Simulation summary

| formula | symmetry | case | experiment | method | result |
|---|---|---|---|---|---|
| HfTi2NiSi4 | Pm | +1.5% biaxial strain in the (100) plane | - | r²SCAN | average DOS within approximately ±0.2 eV of the Fermi level 0.538 states/eV per atom; total energy per atom referenced to zero strain 4.246 meV atom⁻¹; average in-plane stress (tensile positive) 3.094 GPa |
| Mo₂SeTe₃ | #156 | - | - | LDA | calculated E_gap 0.55 eV |
| strontiofluorite (strontium fluoride) | - | - | electronic permittivity 2.07 (on a single crystal) | GGA-PBE | lowest optical-branch frequency at the BZ center (negative for an imaginary mode) 195.3 cm-1; average high-frequency dielectric constant 2.215 |
| MoVS₂Te₂ | #156 | uniaxial strain ε = +1.5% along [11̄00] | - | PBE+D3(BJ) | magnetic moment 0.12 μ_B/atom |